When NiAl₅ in P2/m is calculated with DFT (PBEsol) (remark: without LO-TO splitting), the highest Γ-point phonon frequency is 393 1/cm.
When the (111) face of fcc palladium (film 13.4 angstroms in thickness) is calculated with DFT (PBE), the DOS within ~0.2 eV of EF is 2.174 states/eV per atom.
When sulfur at the phosphorus position in Na₂Re₂AsP in P4mm (+3% biaxial strain in the (001) plane, 1/4 doping) is calculated with DFT (LDA) (remark: doubtful: it includes the strain energy of another functional's geometry), the substitution energy is -0.04 eV.
When zincblende cadmium(II) selenide is calculated with Stillinger-Weber (force field), the atomic volume is 27.7 Å³ per atom. Experiment gives CdSe (P63mc) a volume of 28.05 Å³/atom (diffraction).
When a (110)-oriented film of aluminium antimonide (thickness of about 9 Å, with substitution of the outermost Sb by As) is calculated with HSE06@PBE, the E_vac − E_CBM is 3.80 eV.
We ran PBE+rVV10L on the (010) face of titanium monosilicide in Cmmm (film 10.3 angstroms in thickness) and found that its vacuum work function is 3.75 eV.
We ran DFT (PBEsol) on CsKB₆H₆ in F-43m and found that its bulk modulus B is 15 GPa.
We ran DFT (PBEsol) on the (010) face of Li₄Cl₃Br in C2/m (film 7.3 angstroms in thickness) and found that its calculated Eg is 4.86 eV.
We ran PW91 on NbMoAl6 in P4/mmm (remark: doubtful) and found that its DOS within ~0.4 eV of EF is 0.387 states/eV per atom.
When aluminum at the indium position in InGa₃Se₃S in P3m1 (1 of 4 replaced) is calculated with r2SCAN+D3(BJ) (remark: doubtful: it includes the strain energy of another functional's geometry), the substitution energy is -0.63 eV.
We ran SevenNet-0 (machine-learned potential) on CsK₃Pb₂O₆ in Pm and found that its enthalpy of formation is -1.27 eV per atom.
We ran DFT (PBEsol) on a neutral palladium-site vacancy (next to 3 Ag, 3 Pd and 5 Sn) in Pd₂AgSn₂ in P3m1 (30-site supercell) and found that its DOS within ~0.4 eV of EF is 0.341 states/eV per atom.
We ran PBE+D3 on the (100) face of potassium bisulfide in P2₁/m (film 8.4 angstroms in thickness) and found that its ionisation energy is 4.38 eV.
We ran DFT (PBEsol) on RbKCu2O4 in Amm2 and found that its bulk modulus B is 37 GPa.
When magnesium at the bismuth position in a sheet of BiSbSe₃ (1 of 4 replaced) is calculated with DFT (PBEsol), the cell parameter a is 3.992 Å, the b is 6.987 Å, the distance between the outermost atomic planes is 6.951 Å, the average nearest-neighbor distance at the 6-coordinate dopant site is 2.778 Å and the relative variation of the area per atom is -1.891 %.
When the (10-10) face of WZ indium(III) phosphide (film 14.3 angstroms in thickness) is calculated with HSE06@PBE, the calculated direct gap Eg,dir is 1.715 eV. Experimentally, InP (P63mc) has a band gap of 1.42 eV (nanostructure, 300 K, photoluminescence).
When FeCoB in Ima2 is calculated with DFT (PBE), the DOS within ~0.2 eV of EF is 0.647 states/eV per atom, the spin polarisation in the vicinity of the Fermi level is -24.33 % and the largest on-site spin moment is 2.108 Bohr magnetons.
We ran r2SCAN+SOC on nitrogen at the carbon position (next to 3 Nb and 3 Ti) in Ti₃NbAl₂C₂ in P3m1 (1 of 8 replaced) and found that its DOS within ~0.4 eV of EF is 0.342 states/eV per atom.
When ScAsSe₂Te in R3m is calculated with r2SCAN+D3(BJ), the calculated Eg is 0.48 eV.
When Au₂AlSn in P-6m2 is calculated with DFT (LDA) (remark: doubtful: it includes the strain energy of another functional's geometry), the enthalpy of formation is -0.28 eV per atom.
When Al₄Sb₃As in P-43m is calculated with SevenNet-0 (machine-learned potential), the enthalpy of formation is -0.25 eV per atom.
When ScAlBr₅Cl in P1 is calculated with PET-OMat-S (machine-learned potential), the Hill shear modulus is 20.37 GPa, the polycrystalline Young's modulus (Hill) is 47.60 GPa, the Γ-point frequency of the computational cell's topmost phonon branch is 289.6 1/cm and the ScAlCl₆–ScAlBr₆ mixing energy (R-3 endmembers as reference) is 4.669 meV per atom.
We ran DFT (PBEsol) on the (11-20) face of ScInAl₂N₄ in P3m1 (film 6.6 angstroms in thickness) and found that its calculated direct gap Eg,dir is 1.530 eV.
We ran r2SCAN+D3(BJ) on lead at the indium position in Ag₃In in C2/m (25% Pb doping) and found that its DOS within ~0.4 eV of EF is 0.278 states/eV per atom.
When HfSn3Ge2Si2O16 in P1 is calculated with MACE-MPA-0 (machine-learned potential) (remark: doubtful: the cell and its end members may not have kept one structure), the Sn₂GeSiO₈–Hf₂GeSiO₈ mixing energy (C2 endmembers as reference) is 3.931 meV per atom.
When a (001)-oriented film of magnesia (~8 Å thick) is calculated with PBE+D3(BJ), the E_vac − E_CBM is 1.45 eV.
When the (10-10) face of breithauptite (nickel monoantimonide) (film 10.3 angstroms in thickness) is calculated with DFT (PBE), the vacuum work function is 4.46 eV.
When Ga₂In₃As₅ in Cm is calculated with r2SCAN+D3(BJ), the calculated gap between the highest occupied and lowest unoccupied levels is 0.142 eV.
We ran DFT (PBEsol) on MnFe in P4/mmm (remark: doubtful) and found that its DOS within ~0.2 eV of EF is 1.503 states/eV per atom and its average vF is 3.208 10⁵ m/s.
We ran DFT (PBEsol) on CdSnSb₂ in P3m1 and found that its enthalpy of formation is 0.06 eV per atom.
When NiSi2 in Fm-3m is calculated with DFT (PBEsol), the D(EF) is 0.291 states/eV per atom and the average vF is 6.610 10⁵ m/s.
We ran DFT (PBEsol) on the (100) face of KNi₂Se₂ in I4/mmm (film 3.9 angstroms in thickness) and found that its vacuum work function is 4.42 eV.